DFT results

With PBE, we obtain for ordered TaAs0.5P0.5(010) (Imm2) (film thickness 5.1 Å) a specific surface energy of 2.57 J/m2.
Calculations on NbWGe2Si2 (Cm) with PET-OMAD-S (machine-learned potential) yield a lowest Γ-point phonon frequency excluding acoustic modes (imaginary reported as negative) of 147.4 cm⁻¹.
Calculations on ordered In1.5Al0.5O3 (Cm) with SevenNet-0 (machine-learned potential) (remark: doubtful: it relaxed to a cell whose proportions differ from the given one's by over 8%) yield an atomic volume of 12.9 Å³ per atom.
Calculations on Ge4Si3C(010) (Cm) (film thickness 3.8 Å) with SCAN (remark: doubtful: it includes the strain energy of another functional's geometry) yield a specific surface energy of 0.76 J/m2.
With PBE, we obtain for a neutral Te vacancy (next to 3 Bi) in a sheet of Bi3SbSe3Te3 (20-atom cell) a calculated width of the largest electronic gap close to EF of 0.413 eV and a calculated gap between the highest occupied and lowest unoccupied levels of 0.169 eV.
With HSE06@PBE, we obtain for MoRb4S4 (P-43m) a magnetic moment per atom of 0.22 μB/atom.
Calculations on Ti3CN2(10-10) (P-3m1) (film thickness 5.2 Å) with PBEsol yield an electron work function of 3.81 eV.
Calculations on a 2D form of Ga3SeS2 (C2/m) (layer number N = 1) with PBEsol+D3 yield a calculated E_gap of 2.16 eV.
Calculations on the (100) surface of BaCu2S2 (I4/mmm) (5.8 Å film) with rev-vdW-DF2 (remark: doubtful: it includes the strain energy of another functional's geometry) yield a specific surface energy of 0.92 J/m2.
With PBEsol, we obtain for YAlO3 (P3m1) a cell parameter a of 3.317 Å, a length of lattice vector c of 6.228 Å, a volumetric mass density of 4.587 g/cc, an average nearest-neighbor distance of 1.962 Å and a minimum nearest-neighbour distance of 1.777 Å. When YAlO3 (orthorhombic, Pnma) is measured, the density is 5.35 g/cm³ (single crystal, undoped).
Calculations on TiHf2S6 (C2/m) with r2SCAN yield a calculated E_gap of 0.54 eV.
Calculations on substitutional Zn in α-elemental iron (1 out of 32) with r2SCAN yield a mean density of states in a window of roughly ±0.4 eV centred on EF of 0.671 states/eV per atom, a spin polarization ratio near the Fermi energy of -36.26 %, a net spin magnetization integrated over the cell of 78.32 μ_B and a largest local spin magnetic moment μ_spin of 2.689 μ_B.
With PBE+D3(BJ), we obtain for ordered Si0.5Ge0.25Sn0.25 (R3m) a calculated E_gap of 0.00 eV.
With r2SCAN, we obtain for a neutral Zr vacancy (site 2 of 2) in Hf2Zr2N3 (R3m) (28-atom cell) a mean density of states in a window of roughly ±0.4 eV centred on EF of 0.416 states/eV per atom.
Calculations on NiTiSi(110) (F-43m) (film thickness 5.9 Å) with PBEsol (remark: doubtful: it includes the strain energy of another functional's geometry) yield a specific surface energy of 2.58 J/m2.
Calculations on ordered Li2Se0.25S0.75 (Pm-3m) with PBE yield a ΔHf of -1.32 eV atom⁻¹.
Calculations on a neutral vacant Ga site (site 3 of 3) in Ga5InP6 (Cm) (36-atom supercell) with PBEsol yield a mean outward NN displacement Δr around the defect of -0.167 Å and a largest displacement of a host atom of 0.312 Å.
With RPBE, we obtain for beta-Ga2O3 (C2/m) (remark: doubtful: it includes the strain energy of another functional's geometry) a ΔHf of -1.58 eV atom⁻¹. As measured, it has a formation enthalpy of -1089.1 kJ/mol (monoclinic, 298 K).
Calculations on AgAu2Zr5Hf(100) (Fmm2) (film thickness 9.2 Å) with PBEsol yield a mean density of states in a window of roughly ±0.2 eV centred on EF of 1.194 states/eV per atom.
Calculations on C49 hafnium disilicide(001) (Cmcm) (film thickness 5.5 Å) with PBEsol yield an electron work function of 4.39 eV. As measured, HfSi2 (Cmcm) has a work function of 4.51 eV (298 K).
Calculations on rock-salt indium mononitride(001) (Fm-3m) (film thickness 4.7 Å) with PET-OMAD-S (machine-learned potential) yield a specific surface energy of 0.82 J/m2.
With HSE06, we obtain for a 2D form of SnGe3S5Se3 (remark: doubtful: it includes the strain energy of another functional's geometry) a mixing energy relative to isostructural Sn4S5Se3 and Ge4S5Se3 sheets of 14.18 meV per atom.
Calculations on a neutral vacant Ga site in ordered Ga0.5Al0.5N (P3m1) (36-atom supercell) with PBE (remark: doubtful) yield a calculated gap between the highest occupied and lowest unoccupied levels of 0.000 eV.
With PET-OMat-S (machine-learned potential), we obtain for galena (lead monosulfide) an atomic volume of 27.0 Å³ per atom. In the lab, it shows a volume of 26.15 Å³/atom (diffraction).